Calculated properties

hybrid DFT (HSE06) run on Ir2Mo3O12 [R-3c] finished: net magnetic moment = 0.00 μB per atom
DFT (r2SCAN) run on TiVMnFe(111) surface [F-43m] finished: surface energy = 2.25 J/m²
DFT (r2SCAN) run on CsBaCaH3S(001) surface [P4/nmm] finished: surface energy = 0.10 J/m²
DFT (r2SCAN) run on MgBe2Ga2N4 [P-3m1] finished: volume = 9.2 Å³ per atom
DFT (r2SCAN) run on sodium cuprate(III) (NaCuO2) [Cmcm] finished: calculated band gap = 0.82 eV
r2SCAN+U+rVV10 run on CuAsO4 [Cmmm] finished: density = 6.01 g/cm³
hybrid DFT (HSE06) run on α-zinc pyrovanadate finished: calculated least direct gap = 4.15 eV
DFT (r2SCAN) run on LuTiN2 [R-3m] finished: density = 9.34 g/cm³, energy above competing phases = 78 meV/atom, cohesive energy = 6.58 eV/atom, states at Fermi level = 0.34 per eV per atom
DFT (r2SCAN) run on Ti3V2Re4Pd [P4/mmm] finished: net magnetic moment = 0.00 μB per atom
DFT (r2SCAN) run on Ba2SrH4Cl2 [I4/mmm] finished: density = 3.81 g/cm³, energy above competing phases = 13 meV/atom, cohesive energy = 3.42 eV/atom
r2SCAN+rVV10 run on SnP2N4 [Pna21] finished: bulk modulus = 103 GPa
DFT (r2SCAN) run on Si2Te3Se [I-4] finished: bulk modulus = 3 GPa
r2SCAN+rVV10 run on Pb2Bi2O4Te [I4/mmm], orbitals: Bi O Pb Te finished: share of O p at the bottom of a free layer's empty states = 3 %, share of Pb s at the bottom of a free layer's empty states = 1 %, share of Pb p at the bottom of a free layer's empty states = 9 %, share of Te s at the bottom of a free layer's empty states = 8 %, share of Te p at the bottom of a free layer's empty states = 0.00 %
DFT (r2SCAN) run on Pd2MnIn [Fm-3m] finished: density = 9.80 g/cm³, energy above competing phases = -4 meV/atom, cohesive energy = 4.02 eV/atom, states at Fermi level = 0.41 per eV per atom
DFT (r2SCAN) run on Cu28Be3Ge5 [Cm] finished: density = 8.56 g/cm³, energy above competing phases = 41 meV/atom, cohesive energy = 3.86 eV/atom, states at Fermi level = 0.29 per eV per atom
r2SCAN+rVV10 run on Sn3Te [P4/mmm] finished: shear modulus = 30 GPa, Young's modulus = 75 GPa
DFT (r2SCAN) run on CsAg2Te2 [P4/nmm] finished: adsorption energy of HCOO by r2SCAN = -1.02 eV
DFT (r2SCAN) run on CdV2O5 [Cmcm] finished: mean surface energy of the equilibrium shape = 0.77 J/m², share of the equilibrium shape on its main form of face = 45 %, flatness of the equilibrium shape = 1.07, elongation of the equilibrium shape = 1.03, sphericity of the equilibrium shape = 0.90, formation energy of a 5 nm particle = -2.204 eV per atom
r2SCANh run on KHf2N3 [I4/mmm] finished: calculated least direct gap = 2.52 eV, calculated band gap with spin-orbit coupling = 2.43 eV, density = 7.95 g/cm³, energy above competing phases = 13 meV/atom
DFT (r2SCAN) run on YNb3O6 [R-3] finished: density = 5.25 g/cm³, energy above competing phases = 136 meV/atom, cohesive energy = 6.90 eV/atom
DFT (r2SCAN) run on ErMgAg [P-62m] finished: volume = 22.8 Å³ per atom
the study of adsorption in HSE06 (starting from r2SCAN's structures) run on zinc-blende GeSi(110) surface [F-43m], slab: large finished: adsorption energy of CO by HSE06 = -0.86 eV
DFT (r2SCAN) run on Ti6Ru6OsAl(3-2-12) surface [R-3] finished: surface energy = 2.85 J/m²
r2SCAN+rVV10 run on Ca3Sn2GeTe6(01-14) surface [P-3m1] finished: surface energy = 0.40 J/m²
r2SCAN+rVV10 run on K2PtP2 [Cmcm] finished: shear modulus = 14 GPa, Young's modulus = 36 GPa
hybrid DFT (HSE06) run on zinc monoxide (ZnO) [P6cc] finished: volume = 14.7 Å³ per atom [measured: ZnO (P63mc): volume = 11.90 Å³/atom (298 K, diffraction)]
r2SCAN+rVV10 run on silver tetrathiotungstate (Ag2WS4) [I-42m] finished: density = 5.23 g/cm³, cohesive energy = 4.21 eV/atom
DFT (r2SCAN) run on Pt4Zn11Al [P4/mmm] finished: volume = 13.9 Å³ per atom
vdW-DF-cx run on WMoTe4 [Pnma] finished: density = 8.85 g/cm³, energy above competing phases = 10 meV/atom
DFT (r2SCAN) run on LaSc3TaCN4 [C2/m] finished: volume = 12.9 Å³ per atom
r2SCAN+rVV10 run on GeSi8C9 [P3m1] finished: formation energy = -0.24 eV per atom
DFT (r2SCAN) run on Sr2Pa2O7 [Imma] finished: volume = 16.6 Å³ per atom